DFT results

crystal; symmetry; system; measured; theory; remark; result
cubic AlBaO6PbTa; #216; -; -; revPBE; -; "Voigt–Reuss–Hill shear modulus 86.05 GPa; polycrystalline Young's modulus (Hill) 218.2 GPa; highest Γ-point phonon frequency of the simulation cell 757.4 cm-1; excess enthalpy over a mechanical mixture of Fm-3m Ba2AlTaO6 and Fm-3m Pb2AlTaO6 0.621 meV atom⁻¹; Poisson's ratio from the Hill-averaged bulk and shear moduli 0.268; longitudinal wave speed c_L in a polycrystal 5.705 km s⁻¹"
YCrO3; Pnma; (100) surface, 8.3 Å film; -; PBEsol; not the ground state; conduction band minimum below the vacuum level 3.60 eV
2H-AgGaO2; -; N on the O site, doped with 6.25% nitrogen; -; PBE; doubtful: the moment doesn't fit the electron count, so bands are partly filled on this k-mesh; "total spin magnetic moment of the cell 0.876 μB; highest spin magnetic moment among all atomic sites 0.135 μB"
BaCu2S2; I4/mmm; (100) surface, 3.9 Å film; -; PBE; -; IP 2.21 eV
(110)-oriented B1 LuS surface; -; d_slab = 9.4 Å; -; PBEsol; -; WF 3.17 eV
tetragonal Al3GaTe4; #121; -; -; PET-OMAD-S (machine-learned potential); -; atomic volume 26.0 Å³ per atom
luzonite-type Ga3InP4; -; neutral Ga vacancy, 32 atoms per supercell, pure elements as reference; -; PBEsol; -; ΔE_f 4.22 eV
diamond-cubic Ge; Fd-3m; -; volume = 22.63 Å³/atom (diffraction); SevenNet-l3i5 (machine-learned potential); -; atomic volume 23.8 Å³ per atom
(100)-oriented tetragonal HfO4Ti surface; #113; d_slab = 9.5 Å; HfO4Ti (orthorhombic, Pbcn): optical gap = 3.42 eV (nanostructure, nanocrystalline sputtered film, allowed indirect transition, optical transmission); PBE; -; computed band gap E_g 2.94 eV
Hg2ZnS3; P3m1; neutral Hg vacancy (site 1 of 2), 24-atom cell; -; PBE; -; "average displacement of first-nearest-neighbor atoms away from the defect site -0.144 Å; largest displacement of a host atom 0.180 Å"
orthorhombic S2TaTi; #44; -; -; PET-MAD-S 1.6 (machine-learned potential); without LO-TO splitting; highest-frequency Γ mode without LO–TO splitting 372 cm-1
hexagonal MoSe4Ta; #187; Bi on the Mo site, 1 out of 4; -; rev-vdW-DF2; doubtful; density of states N(E) averaged over approximately E_F ± 0.4 eV 0.584 states/eV per atom
hexagonal AgCo; #187; -; -; PBE; -; magnetization M 0.88 μB per atom
tetragonal SeTa2; #129; Ti on the Ta site (8-fold site), 1 out of 16; -; PBE+D3(BJ); -; ΔE_sub -1.13 eV
A15-type GeV3; -; As on the Ge site, doped with 25% arsenic; -; PBE; doubtful; density of states N(E) averaged over approximately E_F ± 0.4 eV 1.022 states/eV per atom
monoclinic C4Ta2TiV; #12; -; -; PBEsol; -; "a 10.12 Å; unit-cell parameter b 3.077 Å; unit-cell edge length c 5.328 Å; calculated density 10.34 g/cm^3; nearest-neighbor distance averaged over all atoms 2.150 Å; conventional-cell β 100.1 °"
antifluorite Na2Se; -; Sr on the Na site, 1 out of 32; -; PBE; -; "a 6.903 Å; mean dopant–neighbour distance over the 4 closest atoms 2.994 Å; relative variation of the volume per atom 2.642 %"
rhombohedral IPZn2; #160; atomically thin sheet, number of layers: 4; -; HSE06+D3(BJ); doubtful: the run may have ended in a false, metastable or unconverged electronic or spin state; IP 4.42 eV
(11-20)-oriented L1₁-ordered CuPt surface; -; d_slab = 6.8 Å; -; PBE; -; E_surf 1.86 J/m2
monoclinic GaIn4Sb5; #8; Cd on the In site (site 3 of 4), 1 out of 12; -; r2SCAN; doubtful; density of states N(E) averaged over approximately E_F ± 0.4 eV 0.134 states/eV per atom
tetragonal NNb; #109; -; NNb (Fm-3m): volume = 10.52 Å³/atom (diffraction); MACE-MPA-0+D3(BJ) (machine-learned potential); -; atomic volume 10.8 Å³ per atom
(11-20)-oriented hexagonal C2SiTi surface; #186; d_slab = 8.0 Å; -; RPBE; -; conduction band minimum below the vacuum level 2.98 eV
WTe2; -; Ta substituting for W in a sheet, 8.33% Ta; -; PBEsol; -; "computed largest eigenvalue gap in the neighborhood of the Fermi level 1.157 eV; computed energy gap between occupied and unoccupied states 0.000 eV"
CdZn3O4; P3m1; neutral Zn-on-Cd antisite, 32-atom cell; CdZn3O4 (alloy, P63mc): band gap = 2.46 eV (film, near-band-edge luminescence); rVV10; -; "computed largest eigenvalue gap in the neighborhood of the Fermi level 0.205 eV; computed energy gap between occupied and unoccupied states 0.205 eV"
tetragonal Ag2As2Ba; #139; -; a = 4.603, c = 10.867 Å (single crystal, 295 K, single-crystal and powder X-ray diffraction); PBE; -; "a 4.586 Å; unit-cell edge length c 11.40 Å; calculated density 6.965 g/cm^3; nearest-neighbor distance averaged over all atoms 2.860 Å; Ba–neighbour distance averaged over the 16 closest atoms 3.580 Å"
ScHf2C3; P-3m1; neutral Hf vacancy, 24-atom cell, from the pure elements; -; PET-OMAD-S (machine-learned potential); -; ΔE_f 9.80 eV
Al2GaIn3Se6; -; atomically thin sheet; -; SevenNet-0 (machine-learned potential); doubtful: the cell and its end members may not have kept one structure; E_mix (reference: InGaSe2 and InAlSe2 sheets of the same type) -3.050 meV atom⁻¹
Pb3SnO4; Pm; -; -; rev-vdW-DF2; -; formation enthalpy -1.29 eV/atom
tetragonal InTe; #140; Br on the Te site, 1 out of 16; -; TPSS; -; computed energy gap between occupied and unoccupied states 0.000 eV
orthorhombic Fe3Ni2; #71; -; Fe0.6Ni0.4 (alloy, Fm-3m): ordered moment = 2.44 μB (polycrystal, for Fe, 298 K, disordered, neutron scattering); LDA; -; "density of states N(E) averaged over approximately E_F ± 0.2 eV 1.166 states/eV per atom; spin polarization near the Fermi level -5.27 %; highest spin magnetic moment among all atomic sites 2.373 μB"
rhombohedral NTe2TiZr; #160; atomically thin sheet, number of layers: 2; -; PBE+D3(BJ); doubtful; WF 4.37 eV
NiAs-type MnSb; #194; -; saturation moment per atom = 1.76 μB (NiAs type); PBE; -; magnetization M 1.59 μB per atom